Calculated properties

Ge2SiN4 (Pm), +1% biaxial strain in the (001) plane / HSE06@PBE / calculated electronic band gap: 4.3 eV
Sr2GaSbO6 (Fm-3m) / mBJ / calculated electronic band gap: 2.9 eV; vs lab value: Sr2GaSbO6 (B-site ordered tetragonal double perovskite, I4/m): band gap 3.83 eV (powder, 300 K, diffuse reflectance)
cubic hafnium oxide (Fm-3m, no. 225) / GW (G0W0@PBEsol) / calculated electronic band gap: 5.4 eV; vs lab value: HfO2 (phase not stated): band gap 5.8 eV (approximate value)
monoclinic Mg2CdZnO4 (Pm, no. 6), -0.8% biaxial strain parallel to (001) / HSE06@PBE / calculated electronic band gap: 2.7 eV
hexagonal Y2SSe2 (P-6m2, no. 187) / HSE06@PBE / calculated electronic band gap: 1.8 eV
Sc2O3 (R-3c), at 6 GPa / HSE / calculated electronic band gap: 6.1 eV; vs lab value: Sc2O3 (cubic, Ia-3) at ambient pressure: band gap 6.0 eV
AuBiTe2 (P3m1) / HSE / calculated electronic band gap: 0.0 eV
orthorhombic bismuth sulfide (Bi2S3) (Pnma, no. 62), uniaxial strain ∥ [010]: +2%, transverse dimensions constant / HSE / calculated electronic band gap: 1.8 eV; vs lab value: unstrained Bi2S3 (orthorhombic, Pnma): band gap 1.3 eV